First-principles data

Crystal; Space group; System; Functional; Remark; Result; measured
CoNi3Se4; P-43m; -; r2SCAN; -; volume 19 Å3/atom; -
YCuZnGe₂; #107; -; OFR2; -; calculated bandgap energy 0.0 eV; -
epsilon-Cu3Sn; Pmmn; -2.4% uniaxial strain along [010]; r2SCAN; -; "near-Fermi-level density of states (DOS, window half-width ≈ 0.2 eV) 0.258 states/eV per atom; energy difference ΔE with respect to the unstrained lattice 2.487 meV/atom; uniaxial tensile stress (negative in compression) -2.499 GPa"; -
CdZn₅SSe₅; #156; -0.8% uniaxial strain parallel to [112̄0]; GLLB-SC; -; calculated smallest direct gap 2.164 eV; -
TaTiCo₁₀; #47; -; r2SCAN; doubtful; total magnetic moment per atom 1.1 μB per atom; -
ordered Ge₀.₃₇₅Si₀.₆₂₅; #25; -; PBEsol; -; E_form 0.0 eV/atom; -
K₅VO₅; #15; -; PBE+U; -; total magnetic moment per atom 0.0 μB per atom; -
BeTiIrAl; #216; -; LDA; without LO-TO splitting; highest Γ-point phonon frequency 406 cm⁻¹; -
CrRu₈; #139; -; MACE-MPA-0 (machine-learned potential); without LO-TO splitting; highest Γ-point phonon frequency 200 cm⁻¹; -
PtPdSi; #38; +3% uniaxial strain parallel to [100]; r2SCAN; -; "lattice parameter a 3.666 angstrom; lattice parameter b 11.11 angstrom; unit-cell edge length c 6.379 angstrom; ρ 12.63 g/cm3; mean nearest-neighbour distance 2.426 angstrom; shortest Pt–neighbor distance in the first coordination shell 2.375 angstrom"; -
Na3CrCl6; P-31c; -; r2SCAN; -; calculated bandgap energy 2.8 eV; -
FeNi2Ga; Fm-3m; spins up-up-down-down; LDA (VWN); -; total magnetic moment per atom 0.0 μB per atom; FeNi2Ga (orthorhombic martensite): saturation moment per atom = 0.792 μB (5 K)
Cr2Ir3; I4/mmm; -; SevenNet-l3i5 (machine-learned potential); -; volume 13 Å3/atom; -
Y₄Hf₃Ge₃O₁₈; #8; -; MACE-MPA-0 (machine-learned potential); without LO-TO splitting; highest Γ-point phonon frequency 864 cm⁻¹; -
HfTa₂S₂Se₄; #156; (0001) biaxial strain, ε = +3%; LDA; -; near-Fermi-level density of states (DOS, window half-width ≈ 0.2 eV) 0.699 states/eV per atom; -
Ga₅N₃P₂; #160; -; BLYP; -; near-Fermi-level density of states (DOS, window half-width ≈ 0.2 eV) 0.046 states/eV per atom; -
ScZr₂NbC₄; #65; -; PET-OMAD-S (machine-learned potential); -; volume 12 Å3/atom; -
Mg2Sc2MnS6; C2/m; -; PBEsol; -; calculated bandgap energy 0.3 eV; -
TiCoNiCu; #47; -; r2SCAN; -; "transverse sound velocity vt of the polycrystalline aggregate 3.471 km/s; Debye temperature from elastic constants 509.1 K"; -
Cd₇S₅Se₂; #12; -; optB88-vdW; -; near-Fermi-level density of states (DOS, window half-width ≈ 0.4 eV) 0.200 states/eV per atom; -
Pt₂AuAl; #123; -; EAM (force field); doubtful: it relaxed to a cell whose proportions differ from the given one's by over 8%; incompressibility 206 GPa; -
Lu₂Ge₂O₅; #164; fixed Sc₂Ge₂O₅ cell; r2SCAN; -; "reciprocal of the direction-averaged inverse hole effective mass 1.159 m_0; median optical transition energy 5.340 eV"; -
pyrite-type SiO2; Pa-3; -; r²SCAN-L; -; volume 7 Å3/atom; SiO2 (P3221): volume = 12.56 Å³/atom (diffraction)
B1 CrC; -; -; AM05; -; "near-Fermi-level density of states (DOS, window half-width ≈ 0.2 eV) 1.067 states/eV per atom; mean Fermi speed 2.957 10⁵ m/s; spin polarisation of the electronic states near the Fermi level 32.41 %; largest single-site spin moment (m_max) 0.558 μ_B"; -
Pt5Se9Te; Cm; -3.6% uniaxial strain along [001]; r²SCAN+D3(BJ); -; "lattice parameter a 12.56 angstrom; lattice parameter b 3.810 angstrom; unit-cell edge length c 13.53 angstrom; ρ 9.478 g/cm3; mean nearest-neighbour distance 2.514 angstrom; shortest Pt–neighbor distance in the first coordination shell 2.498 angstrom"; -
Hf₆Co₄Cu₅Au; #38; P = 4 GPa; PET-MAD-S 1.6 (machine-learned potential); -; volume 15 Å3/atom; -
Ba₈LaYN₁₀; #75; -; PBEsol; -; E_form -0.3 eV/atom; -
Au3AsS4; Pmn21; -; HSE06; doubtful: it relaxed to a cell whose proportions differ from the given one's by over 8%; calculated bandgap energy 0.5 eV; -
ZrGeO₄; #125; (001) biaxial strain, ε = -1%; AK13; -; electron effective mass m* 1.32 m_0; -
H4SnNI3; R3; -; HSE06; -; "ρ 3.400 g/cm3; mean nearest-neighbour distance 1.788 angstrom; lattice parameter a 8.327 angstrom; unit-cell edge length c 12.63 angstrom; mean radius of the first coordination shell around the iodine site 2.668 angstrom"; -
C; #63; -; LCBOP (force field); -; total energy with respect to the C2/m structure 144.5 meV/atom; -
Na₂AgAsSeS₃; #8; -; r2SCAN; -; volume 24 Å3/atom; -